{"formula": "wurtzite AlN", "sg": "P63mc, No. 186", "case": "+0.5% biaxial strain parallel to (10-10)", "xc": "PBE", "remark": "without LO-TO splitting", "highest zone-center phonon frequency [cm⁻¹]": 701, "measured": "AlN (F-43m): highest zone-centre phonon 646 cm⁻¹ (film, infrared spectroscopic ellipsometry)"}
{"formula": "Sr2BN2Br", "sg": "R-3m, No. 166", "case": "(0001) plane strained biaxially by -3%, remaining dimensions unchanged", "xc": "PBEsol", "remark": "without LO-TO splitting", "highest zone-center phonon frequency [cm⁻¹]": 1764}
{"formula": "AlB7N8", "sg": "Cm, No. 8", "xc": "PBE0@PBE", "computed band gap [eV]": 5.71}
{"formula": "CoCuAl", "sg": "F-43m, No. 216", "xc": "r2SCAN", "lattice constant a [Å]": 5.541, "density [g/cm³]": 5.836, "mean distance to the nearest neighbour [Å]": 2.399}
{"formula": "TiAl3O6", "sg": "R3, No. 146", "case": "+0.75% biaxial strain parallel to (0001)", "xc": "MACE-MPA-0 (machine-learned potential)", "volume [Å³ per atom]": 9.3}
{"formula": "KGeI3", "sg": "R3m, No. 160", "case": "lattice parameters set to TlGeI3 values", "xc": "r2SCAN", "mean distance to the nearest neighbour [Å]": 2.938, "mean distance from the K site to its 3 nearest neighbours [Å]": 3.714}
{"formula": "In2PCl", "sg": "R3m, No. 160", "xc": "PBE+D3(BJ)", "formation energy [eV per atom]": -0.27}
{"formula": "As2S3", "sg": "P-1, No. 2", "case": "under uniaxial strain of -0.75% in the [100] direction", "xc": "MACE-MPA-0+D3(BJ) (machine-learned potential)", "remark": "doubtful: a label or description may not fit the structure that was computed", "volume [Å³ per atom]": 24.0, "measured": "unstrained As2S3 (P-1): volume 24.42 Å³/atom (diffraction)"}
{"formula": "LaB2", "sg": "P6/mmm, No. 191", "case": "+3% biaxial strain parallel to (11-20)", "xc": "PBE", "density of states within about 0.2 eV of the Fermi level [states/eV per atom]": 0.533, "mean Fermi velocity [10⁵ m/s]": 5.580, "mean in-plane stress, positive in tension [GPa]": 1.399}
{"formula": "ScInAl2N4", "sg": "Imma, No. 74", "case": "Imma-ordered, unlike-pair fraction 62%", "xc": "SevenNet-l3i5 (machine-learned potential)", "formation energy [eV per atom]": -0.88}
{"formula": "Mg4HfSiO8", "sg": "F-43m, No. 216", "xc": "LDA", "volume [Å³ per atom]": 10.2}
{"formula": "La2RuAlO6", "sg": "Fm-3m", "xc": "AM05", "density of states within about 0.2 eV of the Fermi level [states/eV per atom]": 0.411}
{"formula": "hexagonal ZnTe", "sg": "P63mc, No. 186", "case": "+2.4% biaxial strain parallel to (0001)", "xc": "HSE06", "computed smallest direct gap [eV]": 1.621, "measured": "ZnTe (P63mc): band gap 2.3 eV (nanostructure, micro-photoluminescence of single nanowires at room temperature)"}
{"formula": "ScGaGeSiO7", "sg": "P1, No. 1", "case": "-3% biaxial strain parallel to (001)", "xc": "r2SCAN", "hole mass (harmonic mean over directions) [m_e]": 1.530, "energy relative to the unstrained cell [meV/atom]": 16.23, "mean in-plane stress, positive in tension [GPa]": -7.904}
{"formula": "Ag6Al5GaO12", "sg": "P-31m, No. 162", "xc": "HSE06@PBE", "computed band gap [eV]": 2.73}
{"formula": "Ru4Fe2AlB2", "sg": "P4/mmm, No. 123", "xc": "PBE", "lattice constant a [Å]": 8.447, "lattice constant c [Å]": 2.937}
{"formula": "Sn4S3Se4Te", "sg": "P3m1, No. 156", "case": "uniaxial strain ∥ [0001]: +3%, transverse dimensions constant", "xc": "r2SCAN+D3(BJ)", "mean distance to the nearest neighbour [Å]": 2.675, "shortest distance from S to its first shell of neighbours [Å]": 2.612, "longest distance from S to its first shell of neighbours [Å]": 2.615}
{"formula": "Cd2HfSnO6", "sg": "R3", "case": "on the lattice of Zn2HfSnO6", "xc": "HSE06+D3(BJ)", "computed smallest direct gap [eV]": 3.980}
{"formula": "RuO2", "sg": "P42/mnm, No. 136", "xc": "PBEsol", "lowest optical phonon at the zone centre (negative if imaginary) [cm⁻¹]": 179.8}
{"formula": "Sr2TiSnO6", "sg": "I4/m, No. 87", "xc": "GW (G₀W₀@PBE)", "computed band gap [eV]": 4.62}
{"formula": "Cs2LiSbCl6", "sg": "P4/mmm, No. 123", "xc": "LDA", "volume [Å³ per atom]": 27.5}
{"formula": "Co6TiSiGe5", "sg": "P6mm, No. 183", "case": "under uniaxial strain of -0.75% in the [0001] direction", "xc": "LDA", "net magnetic moment [μB per atom]": 0.00}
{"formula": "YScGaN3", "sg": "P3m1", "xc": "PET-OMAD-S+D3(BJ) (machine-learned potential)", "remark": "without LO-TO splitting", "highest zone-center phonon frequency [cm⁻¹]": 640}
{"formula": "beta-tridymite SiO2", "case": "+0.8% biaxial strain parallel to (10-10)", "xc": "HSE06@PBE", "computed band gap [eV]": 7.15, "measured": "unstrained SiO2 (hexagonal, P3121): band gap 8.9 eV (direct)"}
{"formula": "CdZn2SnSe2Te2", "sg": "Cmm2, No. 35", "xc": "HSE06@PBE", "computed smallest direct gap [eV]": 1.742}
{"formula": "In6PAs5", "sg": "P3m1, No. 156", "case": "+2.4% biaxial strain parallel to (0001)", "xc": "PET-OMAD-S (machine-learned potential)", "energy relative to the unstrained cell [meV/atom]": 11.12, "mean in-plane stress, positive in tension [GPa]": 2.529}
{"formula": "Ba8Bi4OH2", "sg": "I4/mmm, No. 139", "xc": "PBE+D3(BJ)", "computed smallest direct gap [eV]": 0.452}
{"formula": "TaW3S4Se4", "sg": "P3m1, No. 156", "xc": "GFN1-xTB (tight binding)", "volume [Å³ per atom]": 17.8}
{"formula": "Pd4Au3Ag2In3", "sg": "P-3m1, No. 164", "xc": "PBEsol", "density of states within about 0.4 eV of the Fermi level [states/eV per atom]": 0.333}
{"formula": "L10 PtZn", "sg": "P4/mmm", "xc": "PW91+SOC", "density of states within about 0.2 eV of the Fermi level [states/eV per atom]": 0.233}
{"formula": "ZrPtS2Se2", "sg": "P-3m1, No. 164", "case": "strained +6.75% in shear between [1-100] and [11-20]", "xc": "r2SCAN+D3(BJ)", "density of states within about 0.4 eV of the Fermi level [states/eV per atom]": 0.113}
{"formula": "MnP-type FeP", "sg": "Pnma", "xc": "PBEsol", "remark": "doubtful", "density of states within about 0.2 eV of the Fermi level [states/eV per atom]": 0.267}